formula	symmetry	system	experiment	functional	remark	result
Ir1 Sn2	Fm-3m	-	-	PW91	-	wavenumber of the lowest-lying optical phonon at the Brillouin zone centre (negative if imaginary) 138.6 1/cm
2H-CuGaO2	-	-1.5% biaxial strain in the (0001) plane	-	DFT (PBEsol)	doubtful	reciprocal of the direction-averaged inverse hole effective mass 3.200 m₀
C40 NbSi2	-	-2.4% biaxial strain in the (0001) plane	unstrained NbSi2 (P6222): volume 14.60 Å³/atom (diffraction)	DFT (PBEsol)	-	volume per atom 13.8 Å³ per atom
Cd1 S4 Zn3	P3m1	-	Cd0.25Zn0.75S (alloy, P63mc): band gap 3.2 eV (film, optical absorption)	PBE0@PBE	-	computed band gap E_g 3.28 eV
stannite-type Cu2HgSiTe4	-	-	-	DFT (PBEsol)	-	volume per atom 27.4 Å³ per atom
antifluorite Li2Se	Fm-3m	-	-	DFT (PBEsol)	-	effective mass of electrons 0.37 m₀
Al1 Ga1 Sb2	Pmc2_1	+1.8% shear strain between [100] and [010]	-	MACE-MPA-0 (machine-learned potential)	-	wavenumber of the lowest-lying optical phonon at the Brillouin zone centre (negative if imaginary) 44.49 1/cm
Ge1 S1 Se1	-	2D sheet, -1.2% uniaxial strain in its plane, at right angles to a shortest lattice vector	-	DFT (PBE)	-	average nearest-neighbour interatomic distance 2.476 angstrom; distance between the outermost atomic planes 2.920 angstrom; smallest first-neighbour distance of selenium 2.548 angstrom; longest Se–neighbour distance in the first coordination sphere 2.557 angstrom; lateral strain ε_lat (in-plane) 0.522 %
Ge2 O6 Ti1	C2	-1% biaxial strain in the (010) plane	-	DFT (PBE)	doubtful	reciprocal of the direction-averaged inverse hole effective mass 4.558 m₀
N3 Ta1 Ti1 W1	P-62m	-	-	DFT (PBEsol)	-	theoretical density 11.90 g cm⁻³; average nearest-neighbour interatomic distance 2.047 angstrom; lattice parameter a 5.098 angstrom; unit-cell edge length c 5.636 angstrom
C3 Ge4 Si4 Zr3	R3m	-	-	rVV10	-	volume per atom 17.7 Å³ per atom
Al8 As4 N1 Sb3	P3m1	-	-	BLYP	-	electronic density of states near the Fermi level (within about 0.4 eV) 0.072 states/eV per atom
4H-SnS2	-	-	SnS2 (berndtite, P-3m1): bulk modulus 29 GPa (single crystal, isothermal, linear P-V fit to 5 GPa, static compression)	PBE+D3(BJ)	-	bulk modulus B_0 35 GPa
full-Heusler CrRu2Al	Fm-3m	-	-	DFT (PBEsol)	not the ground state	magnetic moment 0.26 Bohr magnetons per atom
fluorite CaF2	-	at 2.5 GPa	CaF2 (Fm-3m) at ambient pressure: band gap 12.1 eV (bulk)	GW (G₀W₀@PBE)	-	computed band gap E_g 10.93 eV
Ca1 O8 V4	R-3m	-	-	DFT (PBE)	-	largest on-site spin moment 1.215 μB
Al1 O3 Ti1	R3c	-	-	r2SCAN meta-GGA	-	volume per atom 9.5 Å³ per atom
LiFeN	P63mc	-	-	DFT (PBEsol)	-	lattice parameter a 2.934 angstrom; unit-cell edge length c 8.417 angstrom; theoretical density 4.064 g cm⁻³; average nearest-neighbour interatomic distance 1.916 angstrom; smallest first-neighbour distance of iron 1.759 angstrom; longest Fe–neighbour distance in the first coordination sphere 1.759 angstrom
Ga1 In1 S2	R3m	-	-	PBEsol+D3(BJ)	-	volume per atom 22.4 Å³ per atom
Fe2 Pd1 Pt1	P4/mmm	spins ferromagnetic	-	r2SCAN meta-GGA	-	electronic density of states near the Fermi level (within about 0.4 eV) 0.573 states/eV per atom; electron spin polarization in an energy window around E_F -55.69 %; largest on-site spin moment 3.322 μB
Na2PdC2	P-3m1	+2.4% biaxial strain in the (0001) plane	-	DFT (PBEsol)	doubtful	static dielectric constant 13.2
Hf3 O8 Zr1	P-42m	-3% uniaxial strain along [001], other dimensions held	-	r2SCAN meta-GGA	-	effective mass of electrons 0.86 m₀
Cl2 Cr1	Pnn2	-	-	WC	-	magnetic moment 0.00 Bohr magnetons per atom
Cu1 Ir1 Ni1 Ru1	P4mm	-	-	SevenNet-l3i5 (machine-learned potential)	-	formation energy per atom 0.09 eV atom⁻¹